First-principles data

With r2SCAN, we obtain for Ta6WMo in I4/mmm a volume of 17.4 A^3/atom.

Calculations on Sn3SeTe2 in P-3m1 with r2SCAN yield a volume of 30.5 A^3/atom.

With WC, we obtain for tetragonal CaAgSe2 in No. 123 a volume of 22.6 A^3/atom.

Calculations on triclinic Rb4AuI2Cl in No. 2 with HSE06 yield a volume of 46.6 A^3/atom.

With PBEsol, we obtain for CuLi8 in I4/mmm a volume of 17.4 A^3/atom.

Calculations on orthorhombic MgHg2Zn2Te5 in No. 21 with PET-OMat-S (machine-learned potential) yield a volume of 33.4 A^3/atom.

With HISS+SOC, we obtain for cubic ordered W0.0625Mo0.9375 in No. 221 a volume of 15.4 A^3/atom.

With HSE06, we obtain for Rb2NaNbO4 in I-42m a volume of 21.2 A^3/atom.

With r2SCAN, we obtain for tetragonal Pb2LiCuS2F2 in No. 115 (-2.4% biaxial strain in the (001) plane) a volume of 16.9 A^3/atom.

Experimentally, HgTe (F-43m) has a volume of 33.50 Å³/atom (diffraction). With Stillinger-Weber (force field), we obtain for HgTe in P42/mnm a volume of 36.3 A^3/atom.

With rev-vdW-DF2, we obtain for trigonal SnIn4S7 in No. 164 a volume of 22.8 A^3/atom.

With PBEsol, we obtain for monoclinic Ba3Ag2Sb4 in No. 12 a volume of 31.9 A^3/atom.

Calculations on tetragonal Ta2MoPd9 in No. 123 (+3.6% biaxial strain in the (001) plane) with PBEsol yield a volume of 15.4 A^3/atom.

Calculations on orthorhombic U2CoPtSn in No. 26 with PBEsol yield a volume of 19.1 A^3/atom.

Experimentally, BaCu2O2 (I41/amd) has a volume of 16.48 Å³/atom (diffraction). With LDA, we obtain for tetragonal BaCu2O2 in No. 141 a volume of 15.4 A^3/atom.

Calculations on tetragonal Fe2NiSn in No. 123 with MACE-MPA-0 (machine-learned potential) yield a volume of 13.8 A^3/atom.